compound & symmetry & case & functional & computed band gap [eV] & expt. \\
\hline
TlAsF$_6$ & No. 148 & - & PBE0@PBE & 7.02 & - \\
Zr4Ni3P8 & P-4m2 & - & PBE & 0.00 & - \\
ordered In$_{0.8}$Al$_{0.2}$Sb & No. 44 & - & PBEsol+D3(BJ) & 0.18 & - \\
orthorhombic La$_2$Ti$_2$O$_7$ & No. 36 & -1% biaxial strain in the (010) plane & HSEsol & 4.32 & unstrained La2Ti2O7 (monoclinic perovskite, P21): band gap = 3.8 eV \\
NaCd$_4$P$_3$ & No. 166 & - & PBEsol & 0.00 & NaCd4P3 (R-3m): band gap = 1.0 eV (nanostructure, diffuse reflectance) \\
TaSbO$_5$ & No. 107 & at 3 GPa & PBEsol & 2.00 & - \\
IrPtCu$_9$Al & No. 44 & - & PBEsol & 0.00 & - \\
RbAuSe & No. 63 & +1.5% biaxial strain in the (001) plane & HSE06@PBE & 2.59 & - \\